DFT results

- RuBa3O6 [No. 14]: r2SCAN K0 96 GPa
- In3CuZr5 [No. 189]: r2SCAN K0 105 GPa
- TlPd6Mg [No. 225]: r2SCAN K0 147 GPa
- CdBaSbH [No. 129]: r2SCAN+rVV10 K0 37 GPa
- W4Co2C [Fd-3m]: r2SCAN K0 325 GPa
- In3Cu3O8 [No. 2]: r2SCAN+rVV10 K0 113 GPa
- AuSbS [No. 62]: r2SCAN+rVV10 K0 59 GPa
- SnPb2Au [No. 121]: r2SCAN+rVV10 K0 62 GPa
- chalcopyrite ZnGeP2 [No. 122]: r2SCAN+rVV10 K0 87 GPa [experimental value: bulk modulus = 79 GPa (energy-dispersive x-ray diffraction in a diamond anvil cell)]
- CoPrGe3 [No. 107]: r2SCAN K0 105 GPa
- Co5Fe3 [No. 65]: r2SCAN K0 200 GPa
- Nb5S4 [No. 87]: r2SCAN K0 143 GPa
- ordered Mg0.5Zn0.5Te [No. 31]: r2SCAN+rVV10 K0 45 GPa
- ZrZn2Ga [P4/mmm]: r2SCAN K0 112 GPa
- MgSbF5 [No. 15]: r2SCAN K0 44 GPa
- Cu3ScO6 [Cmmm]: r2SCAN+U K0 191 GPa
- Ga2InN3 [No. 36]: r2SCAN+rVV10 K0 180 GPa
- Ni3ZnC [Pm-3m]: PBEsol K0 221 GPa
- BiRhMg [No. 216]: r2SCAN+rVV10 K0 95 GPa
- TiVGaN [P63mc]: PBEsol K0 184 GPa
- Ti5Rh6Cu [Immm]: r2SCAN K0 204 GPa
- La2BiO2 [I4/mmm]: PBEsol K0 65 GPa
- CrPtSbO6 [No. 4]: r2SCAN+U K0 217 GPa
- Cu6LuO8I [No. 225]: r2SCAN+U K0 155 GPa